crystal	space group	theory	remark	result	observed
magnesium cadmium zinc selenide (Mg2Cd2Zn3Se7)	No. 160	RPBE	-	hole effective mass (harmonic mean over directions) 0.374 m_0; Hill shear modulus 18.60 GPa; Young's modulus (Voigt–Reuss–Hill average) 49.52 GPa; elastic stiffness coefficient c11 77.99 GPa; elastic stiffness coefficient c12 35.59 GPa	-
simple cubic Bi	-	LDA	-	electronic density of states near the Fermi level (within about 0.2 eV) 0.538 states/eV per atom	-
PbSi3Ge4	No. 156	PET-OMAD-S (machine-learned potential)	without LO-TO splitting	top zone-centre optical mode 376 cm^-1	-
GeSi3	No. 42	SevenNet-l3i5 (machine-learned potential)	without LO-TO splitting	top zone-centre optical mode 430 cm^-1	Si0.75Ge0.25 (diamond-type random alloy, Fd-3m): highest zone-centre phonon 502 cm⁻¹ (film, 300 K, Raman scattering)